DFT results

MgHgI$_4$ (space group P-4m2) | GW (G₀W₀@LDA) | calculated band gap 2.91 eV
Zr$_2$MoTiSe$_8$, freestanding sheet | GGA-PBEsol | spin polarisation near the Fermi level 16.64 % | largest spin moment on one atom 0.480 μB
CaF2-type NiSi$_2$ | MACE-MPA-0 (machine-learned potential) | shear modulus (Hill average) 49.87 GPa | Young's modulus (Hill average) 135.8 GPa | elastic constant C11 219.6 GPa | elastic constant C12 135.8 GPa | elastic constant C44 56.00 GPa | Poisson's ratio (Hill average) 0.362
Sr$_2$CuWO$_6$ (space group Fm-3m) | DFT-LDA | formation energy -2.60 eV/atom
hP12-WB2 (space group P63/mmc), -2.4% biaxial strain in the (10-10) plane | rev-vdW-DF2 | density of states within about 0.4 eV of the Fermi level 0.254 states/eV per atom
SbGaSe$_2$Te (space group Cm), +3.6% uniaxial deformation along [001] | PBE+D3(BJ) | lattice constant b 3.905 Å | lattice constant c 7.163 Å | density 6.182 g/cm³ | mean distance to the nearest neighbour 2.718 Å | mean transverse strain -1.337 %
Sr2LaRuO6 (space group R-3) | GGA-PBEsol (remark: doubtful: it includes the strain energy of another functional's geometry) | formation energy -2.46 eV/atom
InGa$_3$Al$_3$P$_7$ (space group Cm) | rSCAN | calculated band gap 1.78 eV
SnZnSe$_2$ (space group P4mm), at a pressure of 2 GPa | PBE+D3(BJ) | density of states within about 0.4 eV of the Fermi level 0.273 states/eV per atom
In$_3$Ga$_2$Al$_3$P$_8$ (space group Cm), (001) in-plane biaxial strain of -1.5% | r²SCAN | lattice constant a 25.66 Å | lattice constant b 3.914 Å | lattice constant c 6.966 Å | density 3.873 g/cm³ | mean distance to the nearest neighbour 2.377 Å | shortest distance from Al to its first shell of neighbours 2.329 Å
ThTi$_2$O$_6$ (space group C2/c), +1% uniaxial deformation along [010], cell otherwise fixed | r²SCAN (remark: without LO-TO splitting) | highest zone-center phonon frequency 727 cm-1; vs expt.: unstrained ThTi2O6 (brannerite (monoclinic), C2/m): highest zone-centre phonon = 765 cm⁻¹ (ceramic, Raman spectroscopy)
HgPSe$_2$S, freestanding sheet | PW91 | hole mass (harmonic mean over directions) 0.424 m_e
InGa$_2$AlO$_6$ (space group R3) | PBE0@PBE | calculated smallest direct gap 4.862 eV
NbTaW$_2$ (space group P4/mmm) | SevenNet-0 (machine-learned potential) (remark: without LO-TO splitting) | highest zone-center phonon frequency 173 cm-1
Fe$_4$Ni (space group Fmmm), (001) in-plane biaxial strain of -1% | GGA-PBEsol | density of states within about 0.2 eV of the Fermi level 1.074 states/eV per atom | spin polarisation near the Fermi level 10.32 % | largest spin moment on one atom 2.291 μB | energy relative to the unstrained cell 2.665 meV/atom | mean in-plane stress, positive in tension -3.897 GPa
MgZn$_2$O$_3$ (space group P6$_3$mc) | rigid-ion Morse (force field) | energy relative to the P3m1 order with 33% unlike pairs -0.006 meV/atom